First-principles data

AgTi2 in I4/mmm by SevenNet-l3i5 (machine-learned potential) -> volume per atom 17 Å³ per atom
Cd7S2Se2Te3 in R3m by Stillinger-Weber (force field) -> G_Hill 25.93 GPa, E_VRH 66.07 GPa, elastic stiffness c11 82.84 GPa, elastic stiffness c12 30.84 GPa, elastic stiffness c13 29.65 GPa, elastic stiffness c33 93.00 GPa
MgCN2 in R-3m by DFT (r2SCAN) -> orientationally averaged effective hole mass (harmonic average) 1.168 m_e
InGaAl2P2Sb2 in P2, +1.2% biaxial strain in the (001) plane by DFT-PBEsol -> volume per atom 26 Å³ per atom
Cs2NaCdF6 in Fm-3m by SevenNet-0 (machine-learned potential) -> G_Hill 14.67 GPa, E_VRH 37.98 GPa, ν (Hill average) 0.295, polycrystalline longitudinal elastic wave velocity vl 3.374 km/s, vt (polycrystal) 1.821 km/s, Debye temperature from elastic constants 225.4 K
CrMo2Ti in P4/mmm by hybrid DFT (HSE06) -> volume per atom 14 Å³ per atom
Al3In2Sb4As in R3m by DFT-PBEsol -> lowest zone-center optical phonon frequency (negative if imaginary) 28.11 cm⁻¹
ordered Cd0.5Hg0.5O in R-3m by hybrid DFT (HSE06) -> formation energy -0.7 eV/atom
Sn3In5Ni4 in P-43m by HISS -> volume per atom 19 Å³ per atom
ScIr2Ga in Fm-3m by DFT (LDA) -> DOS near EF (about ±0.2 eV) 0.098 states/eV per atom
InCuMgS3 in Cm by optPBE-vdW (remark: doubtful: it includes the strain energy of another functional's geometry) -> formation energy -0.9 eV/atom
YPb2BiO6 in C2/m by SevenNet-0 (machine-learned potential) -> G_Hill 47.08 GPa, E_VRH 124.4 GPa, ν (Hill average) 0.321, polycrystalline longitudinal elastic wave velocity vl 4.585 km/s, vt (polycrystal) 2.352 km/s, Debye temperature from elastic constants 312.8 K
WScO4 in Cmmm by DFT-PBEsol -> formation energy -2.7 eV/atom
Ca2AlTaO6 in Fm-3m by DFT (r2SCAN) (remark: without LO-TO splitting) -> ω_max(Γ) 926 cm⁻¹
Cu3PSe4 in P-43m, -1% isotropic strain within the (001) plane by DFT (r2SCAN) -> lowest zone-center optical phonon frequency (negative if imaginary) 56.61 cm⁻¹
Cs2Li4PSb in Pmm2 by PBEsol+D4 (remark: without LO-TO splitting) -> ω_max(Γ) 458 cm⁻¹
VSiO2 in R-3m by hybrid DFT (HSE06) (remark: doubtful: the run may have ended in a false, metastable or unconverged electronic or spin state) -> lowest zone-center optical phonon frequency (negative if imaginary) -453.1 cm⁻¹
WNi6Zn in P4/mmm, +2% biaxial strain in the (001) plane, other dimensions held by DFT-PBEsol -> calculated E_gap 0.0 eV
Sn3NiRe2 in Cmmm by vdW-DF-C09 -> calculated E_gap 0.0 eV
33R-SiC, +1% isotropic strain within the (11-20) plane by Tersoff (force field) -> volume per atom 10 Å³ per atom [measured: unstrained SiC (P3m1): volume = 10.34 Å³/atom (diffraction)]
Ti2WC2Si in P63/mmc by hybrid DFT (HSE06) -> elastic stiffness c33 369.5 GPa, elastic stiffness c44 178.7 GPa, ν (Hill average) 0.248, polycrystalline longitudinal elastic wave velocity vl 7.299 km/s, vt (polycrystal) 4.223 km/s, Debye temperature from elastic constants 613.0 K
TiYP2 in R-3m by rMS-RPBEl -> volume per atom 19 Å³ per atom
ZrYP2 in P4/mmm by r2SCAN+D3(BJ) -> basal-plane ρλ 15.31 10⁻¹⁶ Ω m², c-axis resistivity–mean free path product 13.78 10⁻¹⁶ Ω m²
KIrS2 in P-3m1 by DFT-PBEsol -> orientationally averaged effective hole mass (harmonic average) 0.909 m_e, G_Hill 41.69 GPa, E_VRH 106.2 GPa, elastic stiffness c11 165.6 GPa, elastic stiffness c12 59.48 GPa
ZnCuAgSc in F-43m by RPA@r2SCAN -> formation energy -0.2 eV/atom
AlIn3AsSb3 in R3m by DFT-PBEsol (remark: without LO-TO splitting) -> ω_max(Γ) 310 cm⁻¹
Zn3CaBa2O3S3 in R3, -4.5% isotropic strain within the (0001) plane by DFT-PBEsol -> static dielectric constant ε0 11
GaPt3Ti2 in P4/mmm by rVV10 -> formation energy -0.7 eV/atom
In3ZrHf2Mg6 in C2/m, under 2 GPa pressure by DFT (r2SCAN) (remark: without LO-TO splitting) -> ω_max(Γ) 303 cm⁻¹
Fr2KYI6 in Fm-3m by DFT (r2SCAN) -> lattice parameter a 12.70 Å, ρ 4.330 g cm⁻³, mean distance to the closest neighbouring atom 3.341 Å
PbCdAg2S2Se2 in Fmm2 by r2SCAN+SOC -> DOS near EF (about ±0.2 eV) 0.076 states/eV per atom
Zn4MgS4Te in R3m by AM05 -> conduction-band effective mass 0.17 m_e